According to DFT-PBEsol, ScZrVMn [Pmmm] ([100]–[010] shear strain: +6.75%) (remark: not the ground state) has a mean density of states in a window of roughly ±0.2 eV centred on EF of 1.370 states/eV per atom, an avg. Fermi velocity vF of 2.363 10⁵ m/s, a spin polarization around the Fermi energy of -29.28 %, a highest spin moment of any atom of 1.735 Bohr magnetons, a strain-induced change in total energy of 9.147 meV/atom and a shearing stress of 2.753 GPa.
According to rev-vdW-DF2, PbZnBiCl [P-6m2] (-2% equibiaxial strain in (0001)) has a volume per atom of 27 Å³ per atom.
At the DFT (LDA) level, Ag2ClI [P3m1] shows an average electron effective mass of 0.18 m_0.
According to rev-vdW-DF2, AuIn2Sn2Sb [R3m] (+2.4% biaxial strain in the (0001) plane) has a mean density of states in a window of roughly ±0.2 eV centred on EF of 0.489 states/eV per atom and a direction-averaged in-plane stress σip (positive for tension) of 0.632 GPa.
According to DFT-r2SCAN, RuNiGe2 [P2_1] (+1.5% (010) biaxial strain, out-of-plane dimension fixed) has a DOS at EF of 0.137 states/eV per atom.
At the DFT-PBE level, Mn3Co2Ni [P4/mmm] shows a magnetic moment of 2.1 μB/atom.
At the r²SCAN+D3(BJ) level, AlNbAs2I2 [P2/m] shows a volume per atom of 26 Å³ per atom.
According to DFT-PBEsol, GeSi4 [R3m] has a computed lowest direct band-gap energy E_dir of 1.221 eV.
According to PBE+D3(BJ), Ga4TeSeS2 [P3m1] has an isotropic shear modulus μ (Hill approximation) of 19.01 GPa, a Hill Young's modulus EH of 47.67 GPa, a C11 of 91.08 GPa, a C12 of 26.34 GPa, a C13 of 12.46 GPa and a C33 of 37.45 GPa.
At the HSE06@PBE level, Hg2CdTe3 [C2] (+1.2% equibiaxial strain in (001)) shows a computed lowest direct band-gap energy E_dir of 1.264 eV.
According to DFT-PBE, zinc-blende CdS has a bulk modulus B of 54 GPa. As measured, CdS (P63mc) has a bulk modulus of 61.5 GPa.
According to PBE+D4, Ba4P2FCl [C2/m] (+1% (010) biaxial strain, out-of-plane dimension fixed) has a strain-induced change in total energy of 1.304 meV/atom and a direction-averaged in-plane stress σip (positive for tension) of 0.614 GPa.
At the PET-OMat-S (machine-learned potential) level, Co3NiHf4 [Im-3m] shows a volume per atom of 16 Å³ per atom.
At the DFT-PBE level, Ti5C2N3 [R-3m] (remark: doubtful: it includes the strain energy of another functional's geometry) shows a ΔEf of -1.4 eV/atom.
At the PBE+D3(BJ) level, VPtSSe3 [Pm] shows a ΔEf of -0.5 eV/atom.
According to SevenNet-0 (machine-learned potential), VZn3 [Pm-3m] (-1.5% biaxial strain in the (001) plane) has a volume per atom of 14 Å³ per atom. As measured, unstrained VZn3 (Pm-3m) has a volume of 14.24 Å³/atom (diffraction).